orthorhombic ZnSiN2 (Pna21) was studied in BLYP, where its lattice constant a equals 5.329 Å, its lattice constant b equals 6.366 Å and its lattice constant c equals 5.115 Å. In the lab, it shows a = 5.246, b = 6.28, c = 5.022 Å (powder XRD, on the paper's own axes).
Ba2ZnV2O8 (P21/c) was studied in DFT-r2SCAN, where its cohesive energy equals 5.71 eV per atom.
Within HSE06+D3, tetragonal iron monotelluride (P4/nmm) (remark: D3 may have made this false) is found to have a volume of 24.1 Å³ per atom. As measured, FeTe (P63/mmc) has a volume of 17.67 Å³/atom (diffraction).
Within optB88-vdW, rock-salt potassium fluoride is found to have a volume of 18.8 Å³ per atom. In the lab, KF (Fm-3m) shows a volume of 19.11 Å³/atom (diffraction).
Ce2O3 (P-3m1) was studied in r2SCAN+U, where its formation energy equals -3.77 eV per atom. When it is measured, the formation enthalpy is -3.7233 eV/atom (298 K).
Within rVV10, dysprosium(III) oxide (Dy2O3) (Ia-3) is found to have a volume of 15.4 Å³ per atom. Experimentally, it has a volume of 15.01 Å³/atom (diffraction).
KZn4(BO3)3 (P2/c) was studied in BLYP, where its lattice constant a equals 7.102 Å, its lattice constant b equals 5.087 Å, its lattice constant c equals 12.969 Å and its cell angle β equals 94.70 degrees.
tungsten tetrachloride oxide (WOCl4) (I4) was studied in PBE0, where its volume equals 30.7 Å³ per atom. Experimentally, it has a volume of 23.94 Å³/atom (diffraction).
Within r2SCAN-L, D022 Pd3Ta is found to have a net magnetic moment of 0.00 μB per atom.
Ba4Ru3O10 (barium ruthenium oxide) (Cmce) was studied in DFT (LDA), where its isotropic shear modulus equals 48.0 GPa, its isotropic Young's modulus equals 128 GPa, its isotropic Poisson's ratio equals 0.330, its elastic constant C11 equals 200 GPa, its elastic constant C12 equals 86.4 GPa and its elastic constant C13 equals 91.3 GPa.
Within vdW-DF2, LuCo3B2 (lutetium cobalt boride) (P6/mmm) is found to have a spin moment of Co of 0.00 μB.
LaCuOTe (P4/nmm) was studied in RPBE, where its lattice constant a equals 4.227 Å and its lattice constant c equals 9.598 Å. Experiment gives LaCuOTe (P4/nmm) a = 4.181, c = 9.342 Å (Rietveld refinement of powder diffraction).
Within PBE+D3, tetragonal scheelite bismuth orthovanadate (I41/a) is found to have an electronic permittivity of 7.03.
Ag2KPS4 (I-42m) was studied in DFT-PBE, where its volume equals 23.5 Å³ per atom. In the lab, it shows a volume of 22.56 Å³/atom (diffraction).
orthorhombic neodymium ferrite was studied in PBE+D3, where its formation energy equals -2.41 eV per atom. Experiment gives it a formation enthalpy of -1362 kJ/mol, or -2.824 eV/atom (298.15 K).
Nowotny–Juza lithium zinc nitride (geometry optimized with r2SCAN) was studied in PBE0, where its computed band gap equals 2.55 eV. As measured, it has a band gap of 1.98 eV (photoacoustic spectroscopy).